Computed values

rigid-ion Morse (force field) predicts that Ba2ZrTiO6 in P4/mmm (at 16 GPa) has a mean atomic volume of 12.7 Å³ per atom. DFT-LDA gives MoWS2Se2 in P3m1, #156 (-1.5% biaxial strain in the (0001) plane) a mean atomic volume of 17.7 Å³ per atom. DFT-LDA gives zinc blende ZnSe a mean atomic volume of 22.2 Å³ per atom. Experimentally, ZnSe (F-43m) has a volume of 22.55 Å³/atom (diffraction). CHGNet 0.3.0 (machine-learned potential) gives A15 triniobium aluminide (-3% biaxial strain in the (001) plane) a mean atomic volume of 17.2 Å³ per atom. GFN1-xTB (tight binding) gives AlB3N4 in Pmm2, #25 (remark: doubtful: it relaxed to a cell whose proportions differ from the given one's by over 8%) a mean atomic volume of 11.5 Å³ per atom. DFT (PBE) predicts that AlLuO3 (aluminum lutetium oxide) in P-3m1, #164 has a mean atomic volume of 10.9 Å³ per atom. PBEsol+D3(BJ) gives cesium lead iodide (CsPbI3) in Pm-3m, #221 a mean atomic volume of 46.3 Å³ per atom. Experimentally, CsPbI3 (Pnma) has a volume of 44.51 Å³/atom (295 K, diffraction). DFT (PBE) gives alpha-NiS in P63/mmc (+1.5% uniaxial strain along [1-100]) a mean atomic volume of 13.4 Å³ per atom. Measurements on unstrained NiS (P63/mmc) find a volume of 13.60 Å³/atom (diffraction). MACE-MPA-0 (machine-learned potential) predicts that MgCdZn8O10 in P3m1 (+2% uniaxial strain along [1-100]) has a mean atomic volume of 12.9 Å³ per atom. PET-OMat-S (machine-learned potential) predicts that Cu2FeSnSe4 in I-42m (remark: not the ground state) has a mean atomic volume of 23.5 Å³ per atom. PET-OMat-S (machine-learned potential) predicts that Si3P4 in P6_3/m, #176 has a mean atomic volume of 21.8 Å³ per atom. PET-OMat-S (machine-learned potential) predicts that Co3NiSi4 (cobalt nickel silicide) in P2_1, #4 (+3% biaxial strain in the (100) plane) has a mean atomic volume of 11.4 Å³ per atom. PET-OMat-S (machine-learned potential) predicts that HfW2TiSi4 (hafnium tungsten titanium silicide) in Pm, #6 has a mean atomic volume of 15.1 Å³ per atom. DFT (PBEsol) predicts that AlBaBO3F2 in P-62c, #190 has a mean atomic volume of 11.9 Å³ per atom. Experiment gives AlBaBO3F2 (P63/m) a volume of 12.12 Å³/atom (diffraction). DFT (PBEsol) predicts that CdHg2Te3 (cadmium mercury telluride) in Imm2, #44 (-3% biaxial strain in the (010) plane) has a mean atomic volume of 33.4 Å³ per atom. optB88-vdW predicts that 4H-silver has a mean atomic volume of 18.3 Å³ per atom. In the lab, it shows a volume of 18.04 Å³/atom (diffraction).